Calculated properties

We ran DFT (PBEsol) on hexagonal intermetallic NbCu (P6₃/mmc, no. 194) and found that its lattice parameter a is 3.978 Å and its lattice constant c is 4.672 Å. We ran DFT (PBEsol) on monoclinic ordered RuGe₀.₅Si₀.₅ (P2₁, no. 4) and found that its lattice parameter a is 4.755 Å, its lattice parameter b is 4.763 Å, its lattice constant c is 4.770 Å, its crystallographic density D_x is 9.311 g/cm3, its mean nearest-neighbour distance is 2.412 Å and its conventional unit cell angle β is 90.95 °. When orthorhombic intermetallic YCu₂ (Imma, no. 74) is calculated with DFT (PBEsol), the lattice parameter a is 4.236 Å, the lattice parameter b is 6.724 Å, the lattice constant c is 7.215 Å, the crystallographic density D_x is 6.981 g/cm3, the mean nearest-neighbour distance is 2.606 Å and the minimum atomic pair distance r_min is 2.451 Å. Experimentally, it has a = 4.308, b = 6.891, c = 7.303 Å (diffraction, on the paper's own axes). When α-CuInSe₂ is calculated with DFT (PBEsol), the lattice parameter a is 5.773 Å and the lattice constant c is 11.58 Å. When it is measured, a = 5.782, c = 11.564 Å (chalcopyrite). When 1T-LiTiS2 (P-3m1) is calculated with DFT (PBEsol), the lattice parameter a is 3.388 Å and the lattice constant c is 6.181 Å. Experiment gives it a = 3.459, c = 6.188 Å (hexagonal layered, powder). We ran DFT (PBEsol) on bismuth incorporated on the tellurium sublattice (BiTe) (next to 3 Be and 1 Cd) in trigonal beryllium cadmium telluride (BeCd₂Te₃) (P3m1, no. 156) (1 in 12) and found that its lattice parameter a is 4.354 Å, its lattice constant c is 10.97 Å, its average of the 4 shortest interatomic distances from the doping site is 2.658 Å and its relative change in volume per atom is -0.160 %. We ran DFT (PBE) on wurtzite ZnSe (P63mc) and found that its lattice parameter a is 4.043 Å, its lattice constant c is 6.640 Å, its crystallographic density D_x is 5.100 g/cm3, its mean nearest-neighbour distance is 2.479 Å and its minimum atomic pair distance r_min is 2.479 Å. In experiments on it, a = 4.003, c = 6.54 Å (wurtzite) and the density is 5.266 g/cm³ (wurtzite). We ran DFT (PBE) on cobalt incorporated on the iron sublattice (CoFe) in β-FeB (12.5% Co) and found that its lattice parameter a is 5.373 Å, its lattice parameter b is 2.965 Å, its lattice constant c is 3.980 Å, its average of the 7 shortest interatomic distances from the doping site is 2.123 Å and its relative change in volume per atom is -0.274 %. We ran DFT (PBEsol) on monoclinic ordered Zr₀.₂₅Ti₀.₇₅N (C2/m, no. 12) and found that its lattice parameter a is 10.07 Å, its lattice parameter b is 3.039 Å, its lattice constant c is 5.286 Å, its crystallographic density D_x is 6.062 g/cm3, its mean nearest-neighbour distance is 2.096 Å and its conventional unit cell angle β is 99.98 °. We ran PBE+D3(BJ) on P substituting for S in 2H-MoS2 (P63/mmc) (under +0.75% of biaxial strain in the (0001) plane, 1 in 16) and found that its lattice parameter a is 3.173 Å, its lattice constant c is 11.84 Å, its average of the 3 shortest interatomic distances from the doping site is 2.412 Å and its relative change in volume per atom is -1.803 %. We ran DFT (r2SCAN) on selenium incorporated on the arsenic sublattice (SeAs) (site 1 of 3) in rhombohedral ordered AlP₀.₄As₀.₆ (R3m, no. 160) (1 in 9) and found that its lattice parameter a is 3.949 Å, its lattice constant c is 48.45 Å, its average of the 4 shortest interatomic distances from the doping site is 2.531 Å and its relative change in volume per atom is -0.326 %. We ran DFT (r2SCAN) on aluminum incorporated on the zinc sublattice (AlZn) (site 1 of 2) in trigonal magnesium cadmium zinc oxide (MgCd₃Zn₂O₆) (P3m1, no. 156) (1 in 6) and found that its lattice parameter a is 3.379 Å, its lattice constant c is 16.92 Å, its average of the 4 shortest interatomic distances from the doping site is 1.811 Å and its relative change in volume per atom is -0.873 %.